Computed values

* chalcopyrite CuInSe₂(110), 8.3 Å slab: DFT (PBEsol) ionisation energy 5.06 eV [observed: CuInSe2 (I-42d): ionisation energy 5.65 eV (single crystal, (011) face, photoelectron spectroscopy)]
* MgO₄Zn₃(010) [Cm], 6.5 Å slab: r2SCAN meta-GGA ionisation energy 6.08 eV
* Al₂CTe(112̄0) [R3m], 7.2 Å slab: DFT (PBEsol) ionisation energy 4.72 eV
* CO₃Rb₂(101̄1) [P6₃/mcm], 4.1 Å slab: PBE0@PBE ionisation energy 5.27 eV
* AsBInP(100) [Pmn2₁], 3.7 Å slab: DFT (PBEsol) ionisation energy 5.46 eV
* Al₅GaSb₆(010) [Cm], 6.6 Å slab: r2SCAN meta-GGA ionisation energy 5.06 eV
* Pb₅SeTe₄(112̄0) [R3̄m], 4.5 Å slab: DFT (PBEsol) ionisation energy 4.71 eV
* BiSb₃Te₆ [Cm], nanosheet, 2-layer: r²SCAN+D4 ionisation energy 4.79 eV
* GeTe₄Zr [Cmc2₁], nanosheet, layer count 1: DFT-LDA ionisation energy 4.86 eV
* Se₃TeW₂, nanosheet: r2SCAN meta-GGA (remark: doubtful) ionisation energy 4.94 eV
* Al₂SSe [R3m], nanosheet, layer count 1: DFT-LDA ionisation energy 6.23 eV
* Ga2AlSbAs2 [P3m1], (11-20) surface, 6.2 Å film: DFT (PBEsol) ionisation energy 4.99 eV